Calculations on Nb₂FePtSn₂ in I4̄2d with r2SCAN shifted to the HSE06 gap yield a refractive index n (λ → ∞) of 4.48, a high-frequency dielectric constant ε∞ of 20.0, a refractive index n (λ = 589 nm) of 7.11, an optical anisotropy Δn in the long-wavelength limit of 0.030, a Δn at 589 nm of 0.419 and a direct absorption edge (α = 1 μm⁻¹) of 1.80 eV. With r2SCAN shifted to the HSE06 gap, we obtain for tysonite lanthanum trifluoride in P3̄c1 a refractive index n (λ → ∞) of 1.59, a high-frequency dielectric constant ε∞ of 2.51, a refractive index n (λ = 589 nm) of 1.59, an optical anisotropy Δn in the long-wavelength limit of 0.002, a Δn at 589 nm of 0.002 and a Vd of 110. As measured, it has a refractive index of 1.615 (single crystal, at 442 nm, 300 K). With r2SCAN+U+rVV10 shifted to the HSE06 gap, we obtain for Bi₂FeF₈ in C2/m a refractive index n (λ → ∞) of 1.87, a high-frequency dielectric constant ε∞ of 3.49, a refractive index n (λ = 589 nm) of 1.90, an optical anisotropy Δn in the long-wavelength limit of 0.014, a Δn at 589 nm of 0.013 and a Vd of 38. Calculations on PtCrPaO₆ in P3̄1c with r2SCAN shifted to the HSE06 gap yield a refractive index n (λ → ∞) of 2.44, a high-frequency dielectric constant ε∞ of 5.95, a refractive index n (λ = 589 nm) of 2.55, an optical anisotropy Δn in the long-wavelength limit of 0.144, a Δn at 589 nm of 0.154 and a Vd of 17. Calculations on Ca4PI5 in C2/m with r2SCAN+rVV10 shifted to the HSE06 gap yield a refractive index n (λ → ∞) of 2.10, a high-frequency dielectric constant ε∞ of 4.41, a refractive index n (λ = 589 nm) of 2.21, an optical anisotropy Δn in the long-wavelength limit of 0.012, a Δn at 589 nm of 0.025 and a Vd of 13. With r2SCAN+rVV10 shifted to the HSE06 gap, we obtain for RbErP₂Se₇ in C2 a refractive index n (λ → ∞) of 2.37, a high-frequency dielectric constant ε∞ of 5.63, a refractive index n (λ = 589 nm) of 2.59, an optical anisotropy Δn in the long-wavelength limit of 0.090, a Δn at 589 nm of 0.200 and a direct absorption edge (α = 1 μm⁻¹) of 2.41 eV. With r2SCAN shifted to the HSE06 gap, we obtain for BaY2MgO5 in Immm a refractive index n (λ → ∞) of 1.94, a high-frequency dielectric constant ε∞ of 3.76, a refractive index n (λ = 589 nm) of 1.97, an optical anisotropy Δn in the long-wavelength limit of 0.017, a Δn at 589 nm of 0.018 and a Vd of 42. With r2SCAN shifted to the HSE06 gap, we obtain for LiRaH₃ in Pm3̄m a refractive index n (λ → ∞) of 2.04, a high-frequency dielectric constant ε∞ of 4.16, a refractive index n (λ = 589 nm) of 2.12, a Vd of 19, a direct absorption edge (α = 1 μm⁻¹) of 4.21 eV and a theoretical E_onset − Eg of 0.83 eV. With r2SCAN shifted to the HSE06 gap, we obtain for sodalite-type Sr₄Al₆O₁₂Te a refractive index n (λ → ∞) of 1.72, a high-frequency dielectric constant ε∞ of 2.96, a refractive index n (λ = 589 nm) of 1.76, a Vd of 21, a direct absorption edge (α = 1 μm⁻¹) of 3.79 eV and a theoretical E_onset − Eg of 0.03 eV. Calculations on Mg6MnSe8 in Fm-3m with r2SCAN shifted to the HSE06 gap yield a refractive index n (λ → ∞) of 2.76, a high-frequency dielectric constant ε∞ of 7.61, a refractive index n (λ = 589 nm) of 2.86, a direct absorption edge (α = 1 μm⁻¹) of 1.22 eV, a theoretical E_onset − Eg of 0.53 eV and a direct absorption edge (α = 10 μm⁻¹) of 1.50 eV. With r2SCAN+rVV10 shifted to the HSE06 gap, we obtain for BaSrGaGeN in P21/m a refractive index n (λ → ∞) of 3.45, a high-frequency dielectric constant ε∞ of 11.9, a refractive index n (λ = 589 nm) of 3.32, an optical anisotropy Δn in the long-wavelength limit of 0.914, a Δn at 589 nm of 0.427 and a direct absorption edge (α = 1 μm⁻¹) of 1.01 eV. With r2SCAN shifted to the HSE06 gap, we obtain for ThV₂O₇·2H₂O in P1̄ a refractive index n (λ → ∞) of 1.93, a high-frequency dielectric constant ε∞ of 3.71, a refractive index n (λ = 589 nm) of 1.97, an optical anisotropy Δn in the long-wavelength limit of 0.103, a Δn at 589 nm of 0.108 and a Vd of 26. With r2SCAN shifted to the HSE06 gap, we obtain for AgCu3O2 in R-3m a refractive index n (λ → ∞) of 2.58, a high-frequency dielectric constant ε∞ of 6.65, a refractive index n (λ = 589 nm) of 2.94, an optical anisotropy Δn in the long-wavelength limit of 0.227, a Δn at 589 nm of 0.399 and a direct absorption edge (α = 1 μm⁻¹) of 1.97 eV. Calculations on C6H6 in Pbca with r2SCAN+rVV10 shifted to the HSE06 gap yield a refractive index n (λ → ∞) of 1.75, a high-frequency dielectric constant ε∞ of 3.06, a refractive index n (λ = 589 nm) of 1.79, an optical anisotropy Δn in the long-wavelength limit of 0.149, a Δn at 589 nm of 0.165 and a Vd of 25. In the lab, C6H6 (Pbca) shows a refractive index of 1.62 (film, at 670 nm, 100 K, two-angle laser interferometry). Calculations on ordered Li₂Te₀.₅S₀.₅ in P4/mmm with r2SCAN shifted to the HSE06 gap yield a refractive index n (λ → ∞) of 2.08, a high-frequency dielectric constant ε∞ of 4.32, a refractive index n (λ = 589 nm) of 2.16, an optical anisotropy Δn in the long-wavelength limit of 0.026, a Δn at 589 nm of 0.033 and a Vd of 19. Calculations on C₁₅H₁₃NO₇S in P1̄ with r2SCAN+rVV10 shifted to the HSE06 gap yield a refractive index n (λ → ∞) of 1.79, a high-frequency dielectric constant ε∞ of 3.21, a refractive index n (λ = 589 nm) of 1.86, an optical anisotropy Δn in the long-wavelength limit of 0.398, a Δn at 589 nm of 0.462 and a Vd of 13. With r2SCAN+U shifted to the HSE06 gap, we obtain for AcFeO₃ in Imma a refractive index n (λ → ∞) of 2.22, a high-frequency dielectric constant ε∞ of 4.91, a refractive index n (λ = 589 nm) of 2.29, an optical anisotropy Δn in the long-wavelength limit of 0.020, a Δn at 589 nm of 0.022 and a Vd of 21. With r2SCAN+rVV10 shifted to the HSE06 gap, we obtain for Ba₃Ga₂Sb₄ in C2/c a refractive index n (λ → ∞) of 3.40, a high-frequency dielectric constant ε∞ of 11.5, a refractive index n (λ = 589 nm) of 4.25, an optical anisotropy Δn in the long-wavelength limit of 0.251, a Δn at 589 nm of 0.562 and a direct absorption edge (α = 1 μm⁻¹) of 1.32 eV. Calculations on Na₂Nb₃F₉ in C2/m with r2SCAN shifted to the HSE06 gap yield a refractive index n (λ → ∞) of 2.14, a high-frequency dielectric constant ε∞ of 4.57, a refractive index n (λ = 589 nm) of 3.06, an optical anisotropy Δn in the long-wavelength limit of 0.023, a Δn at 589 nm of 0.314 and a direct absorption edge (α = 1 μm⁻¹) of 2.23 eV. With r2SCAN+U shifted to the HSE06 gap, we obtain for TlMnVF6 in C2 a refractive index n (λ → ∞) of 1.55, a high-frequency dielectric constant ε∞ of 2.39, a refractive index n (λ = 589 nm) of 1.56, an optical anisotropy Δn in the long-wavelength limit of 0.014, a Δn at 589 nm of 0.015 and a Vd of 45. With r2SCAN shifted to the HSE06 gap, we obtain for CaCuCrS₃ in P2₁/m a refractive index n (λ → ∞) of 2.78, a high-frequency dielectric constant ε∞ of 7.71, a refractive index n (λ = 589 nm) of 3.17, an optical anisotropy Δn in the long-wavelength limit of 0.213, a Δn at 589 nm of 0.339 and a direct absorption edge (α = 1 μm⁻¹) of 1.79 eV. With r2SCAN+U shifted to the HSE06 gap, we obtain for PbU₃O₈ in P1̄ a refractive index n (λ → ∞) of 2.43, a high-frequency dielectric constant ε∞ of 5.88, a refractive index n (λ = 589 nm) of 2.73, an optical anisotropy Δn in the long-wavelength limit of 0.141, a Δn at 589 nm of 0.408 and a direct absorption edge (α = 1 μm⁻¹) of 1.98 eV. With r2SCAN+U shifted to the HSE06 gap, we obtain for Sr3TiV2O9 in C2 a refractive index n (λ → ∞) of 2.34, a high-frequency dielectric constant ε∞ of 5.49, a refractive index n (λ = 589 nm) of 2.54, an optical anisotropy Δn in the long-wavelength limit of 0.064, a Δn at 589 nm of 0.109 and a direct absorption edge (α = 1 μm⁻¹) of 2.79 eV. Calculations on C20H10Cl2N2O2 in P-1 with r2SCAN+rVV10 shifted to the HSE06 gap yield a refractive index n (λ → ∞) of 2.10, a high-frequency dielectric constant ε∞ of 4.40, a refractive index n (λ = 589 nm) of 2.39, an optical anisotropy Δn in the long-wavelength limit of 0.863, a Δn at 589 nm of 1.174 and a direct absorption edge (α = 1 μm⁻¹) of 1.94 eV. With r2SCAN shifted to the HSE06 gap, we obtain for Li2B10H10 in P6422 a refractive index n (λ → ∞) of 1.79, a high-frequency dielectric constant ε∞ of 3.20, a refractive index n (λ = 589 nm) of 1.82, an optical anisotropy Δn in the long-wavelength limit of 0.030, a Δn at 589 nm of 0.036 and a Vd of 35. With r2SCAN shifted to the HSE06 gap, we obtain for Sr₂Bi₂O₂Se₃ in C2/m a refractive index n (λ → ∞) of 2.98, a high-frequency dielectric constant ε∞ of 8.85, a refractive index n (λ = 589 nm) of 3.66, an optical anisotropy Δn in the long-wavelength limit of 0.942, a Δn at 589 nm of 1.705 and a direct absorption edge (α = 1 μm⁻¹) of 1.82 eV. Calculations on ordered TlI₀.₂₅Cl₀.₇₅ in Cmmm with r2SCAN+rVV10 shifted to the HSE06 gap yield a refractive index n (λ → ∞) of 2.18, a high-frequency dielectric constant ε∞ of 4.76, a refractive index n (λ = 589 nm) of 2.31, an optical anisotropy Δn in the long-wavelength limit of 0.006, a Δn at 589 nm of 0.010 and a direct absorption edge (α = 1 μm⁻¹) of 2.93 eV. Calculations on ZnMnF₅ in P2₁/c with r2SCAN+U shifted to the HSE06 gap yield a refractive index n (λ → ∞) of 1.56, a high-frequency dielectric constant ε∞ of 2.44, a refractive index n (λ = 589 nm) of 1.58, an optical anisotropy Δn in the long-wavelength limit of 0.113, a Δn at 589 nm of 0.126 and a Vd of 38. Calculations on NaHg₂Cl₅ in P1 with r2SCAN+rVV10 shifted to the HSE06 gap yield a refractive index n (λ → ∞) of 1.82, a high-frequency dielectric constant ε∞ of 3.32, a refractive index n (λ = 589 nm) of 1.86, an optical anisotropy Δn in the long-wavelength limit of 0.202, a Δn at 589 nm of 0.223 and a Vd of 27. Calculations on GaCrF3 in P-1 with r2SCAN+U+rVV10 shifted to the HSE06 gap yield a refractive index n (λ → ∞) of 2.19, a high-frequency dielectric constant ε∞ of 4.82, an optical anisotropy Δn in the long-wavelength limit of 0.989, a direct absorption edge (α = 1 μm⁻¹) of 2.16 eV, a theoretical E_onset − Eg of 0.20 eV and a direct absorption edge (α = 10 μm⁻¹) of 2.16 eV. Calculations on Ba₄UTi₃O₁₂ in I4/mmm with r2SCAN+U shifted to the HSE06 gap yield a refractive index n (λ → ∞) of 2.35, a high-frequency dielectric constant ε∞ of 5.54, a refractive index n (λ = 589 nm) of 2.14, an optical anisotropy Δn in the long-wavelength limit of 0.200, a Δn at 589 nm of 0.205 and a direct absorption edge (α = 1 μm⁻¹) of 1.46 eV. Calculations on Ag₂MnSiSe₄ in I4̄2m with r2SCAN+rVV10 shifted to the HSE06 gap yield a refractive index n (λ → ∞) of 2.57, a high-frequency dielectric constant ε∞ of 6.63, a refractive index n (λ = 589 nm) of 2.87, an optical anisotropy Δn in the long-wavelength limit of 0.071, a Δn at 589 nm of 0.110 and a direct absorption edge (α = 1 μm⁻¹) of 1.90 eV.